DFT results

r²SCAN predicts that CoFe [Cmm2] (+4.5% biaxial strain in the (010) plane) (remark: doubtful: it includes the strain energy of another functional's geometry) has a strain-induced change in total energy of 21.07 meV per atom.
GGA-PBE predicts that K2TaSbO6 [P4/mmm] has a volumetric mass density of 6.091 g/cc, a mean nearest-neighbor separation of 2.174 Å, a lattice parameter along the a axis of 4.027 Å, a c lattice constant of 8.019 Å and a mean bond length between the Sb site and its 6 nearest neighbours of 2.012 Å.
LDA predicts that Ga2B2N3P [Pmm2] (at 6 GPa) has an electronic DOS in a window of about ±0.2 eV centered on the Fermi energy of 0.189 states/eV per atom.
GW (G0W0@PBE) gives InGaSTe [Pmn21] (+3% uniaxial strain along [100], other dimensions held) (remark: doubtful) a calculated bandgap energy of 1.38 eV.
GGA-PBEsol gives Pb3GeSn2 [I-4m2] (at 3 GPa) a V/N of 33.2 Å³ per atom.
MACE-MPA-0 (machine-learned potential) gives Co3Ni [P2/m] (+1% uniaxial strain along [001]) a V/N of 11.0 Å³ per atom.
LDA gives a sheet of WMoS4 an ionization potential of 6.02 eV.
GGA-PBE predicts that B2AsSb [R3m] has a V/N of 16.6 Å³ per atom.
GGA-PBEsol gives SnAg2Cd [Fm-3m] (at 12 GPa) an electronic DOS in a window of about ±0.2 eV centered on the Fermi energy of 0.314 states/eV per atom.
LDA predicts that Mo4AlS8 [F-43m] (at 4.5 GPa) (remark: doubtful: the smearing may have much effect on the result) has a net spin moment of 0.00 μB/atom.
GGA-PBEsol gives LaYAl2O6 [Imm2] (-4.5% uniaxial strain along [001]) a V/N of 10.3 Å³ per atom.
SevenNet-l3i5 (machine-learned potential) predicts that ScNi2 [Fd-3m] (remark: without LO-TO splitting) has a highest optical phonon frequency at Γ of 306 cm^-1.
r²SCAN predicts that a 2D sheet of GeBiScTe4 has a mean nearest-neighbor separation of 2.963 Å, a height difference Δz between the highest and lowest atoms of 10.67 Å, a lattice parameter along the a axis of 4.269 Å and a mean bond length between the Sc site and its 6 nearest neighbours of 2.983 Å.
r²SCAN gives In4As3Sb [Amm2] a V/N of 30.0 Å³ per atom.
GGA-PBEsol predicts that Cd2PCl [P3m1] has a volumetric mass density of 4.420 g/cc, a mean nearest-neighbor separation of 2.530 Å, a lattice parameter along the a axis of 4.293 Å, a c lattice constant of 6.854 Å and a mean bond length between the Cd site and its 4 nearest neighbours of 2.644 Å.
GGA-PBEsol gives 2H-copper scandium oxide an electron effective mass of 0.99 m_e.
LDA gives In2GaAlAs2P2 [Pmm2] (+3% shear strain between [100] and [010]) a directional harmonic mean hole mass ⟨1/m_h*⟩⁻¹ of 0.130 m_e, a strain-induced change in total energy of 1.671 meV per atom and a stress in shear of 0.761 GPa.
GGA-PBEsol gives TaWC2 [P4/mmm] (-1.5% biaxial strain in the (001) plane) a V/N of 10.3 Å³ per atom.
GGA-PBEsol gives Ga3AlSb4 [P1] (Cm order with 42% unlike pairs) a volumetric mass density of 5.236 g/cc and a mean nearest-neighbor separation of 2.645 Å.
LDA gives magnesium dioxide [R-3m] (+3.6% shear strain between [1-100] and [0001]) a strain-induced change in total energy of 2.250 meV per atom and a stress in shear of 2.066 GPa.
GGA-PBEsol predicts that zinc-blende boron monophosphide [F-43m] has a V/N of 11.5 Å³ per atom. Experimentally, it has a volume of 11.68 Å³/atom (diffraction).
r²SCAN gives NaCrMo2O8 [C2/c] a maximum local spin moment of 2.810 μ_B.
MACE-MPA-0 (machine-learned potential) predicts that scandium orthotantalate [C2/c] has a V/N of 11.4 Å³ per atom.
r²SCAN gives NaLaZr2O6 [Amm2] (remark: doubtful) an electron effective mass of 0.81 m_e.
GGA-PBEsol predicts that SnGeO4 [Pmn21] (-1% uniaxial strain along [100]) has a lattice parameter along the a axis of 3.035 Å, a lattice constant b of 9.262 Å, a c lattice constant of 4.594 Å, a volumetric mass density of 6.567 g/cc, a mean nearest-neighbor separation of 1.942 Å and a distance from tin to the closest atom in its first coordination shell of 2.022 Å.
HSE06 gives zircon-type scandium(III) phosphate (+1% biaxial strain in the (001) plane) a calculated direct band gap of 6.962 eV.
GW (G0W0@LDA) gives Mo2Se3Te [P3m1] (+1.2% biaxial strain in the (0001) plane) a calculated direct band gap of 1.328 eV. Experimentally, Mo2Se3Te (alloy, P63/mmc) has an optical gap of 1.42 eV (1 layer, photoluminescence peak).
PBE+D3 gives Mg3Al2O6 [R3m] (+1.6% biaxial strain in the (0001) plane, other dimensions held) (remark: doubtful) a directional harmonic mean hole mass ⟨1/m_h*⟩⁻¹ of 2.529 m_e.
GW (G0W0@PBE) gives Hf2SnO6 [P-3m1] a calculated bandgap energy of 3.93 eV.
GGA-PBEsol predicts that LaYH6O6 [P-6] (+1.2% biaxial strain in the (0001) plane) has a V/N of 9.3 Å³ per atom.
GGA-PBEsol predicts that FeCoPtNi [Pmmm] has an E_f of -0.13 eV/atom.
GGA-PBEsol predicts that PbHf2SiO8 [P3m1] has an electron effective mass of 0.55 m_e.